Simulation summary

r2SCAN-L predicts that Ga substituting for Be in K2SrBe2F8 (R-3m) (1 in 8) has a total spin moment per cell of 1 μB.
r2SCAN+SOC predicts that neutral V_W (site 1 of 2) in ordered W0.5Mo0.5 (P4/nmm, #129) (32-atom simulation cell, W-rich chemical potentials) (remark: doubtful: it includes the strain energy of another functional's geometry) has an E_form of 3.44 eV.
OFR2 gives Hf2N3NbZr (R3m, #160) a calculated energy band gap of 0.00 eV.
DFT-r2SCAN gives Au3Ba2(10-11) surface (R-3m, #166) (12.2 Å thick layer) a mean density of states in a window of roughly ±0.2 eV centred on E_F of 0.605 states/eV per atom.
v2-sregTM gives Al4AuPt3Y2 (P-4m2, #115) a mean density of states in a window of roughly ±0.4 eV centred on E_F of 0.589 states/eV per atom.
Experimentally, bulk MgBi2O6 (trirutile, P42/mnm) has a band gap of 1.66 eV (powder, UV-Vis diffuse reflectance). HISS+SOC predicts that the (001) surface of MgBi2O6 (P42/mnm) (19.6 Å film) has a calculated smallest direct gap of 2.403 eV.
DFT-HSE06 gives Fe_Mg (4-fold site) in BMg3N3 (P63/mmc, #194) (1/18 substitution) a calculated maximum gap around the Fermi energy of 1.377 eV, a calculated HOMO-LUMO gap of 1.038 eV, a total spin moment per cell of 4 μB and a largest on-site spin moment of 3.512 μB.
DFT-r2SCAN predicts that AsI6MnTl(11-20) surface (P312, #149) (7.3 Å thick layer) (remark: doubtful: it includes the strain energy of another functional's geometry) has a γ_surf of 0.05 J m-2.
DFT-PBEsol gives ordered Cd0.5Hg0.5O(11-20) surface (R-3m, #166) (7.0 Å thick layer) an electron affinity (EA) of 4.57 eV.
rMS-RPBEl gives AgAuMgZr (F-43m, #216) a mean density of states in a window of roughly ±0.4 eV centred on E_F of 0.466 states/eV per atom.
DFT-r2SCAN gives AsCdPSi (I212121, #24) an a-axis length of 5.762 angstrom, a lattice parameter b of 5.844 angstrom and a c lattice constant of 10.71 angstrom.
DFT (LDA) predicts that Ba_Rb in BeCl3Rb (C2/m, #12) (1/6 substitution) (remark: doubtful: it includes the strain energy of another functional's geometry) has a substitution energy E_sub of 1.12 eV.
r2SCAN+SOC predicts that CdCu2S4Si(100) surface (I-42m, #121) (10.8 Å thick layer) has a γ_surf of 0.90 J m-2.
PET-MAD-S 1.6 (machine-learned potential) predicts that Nb3Sn2V4 (P-3m1, #164) (remark: without LO-TO splitting) has a maximum zone-center phonon frequency (no LO-TO splitting) of 266 cm^-1.
DFT-PBEsol gives AlTa5W4(101) surface (P4/mmm, #123) (9.6 Å thick layer) a mean density of states in a window of roughly ±0.2 eV centred on E_F of 0.737 states/eV per atom.
BEEF-vdW gives Bi2Sr6Zn(10-10) surface (P-62m, #189) (7.6 Å thick layer) a work function φ of 2.79 eV.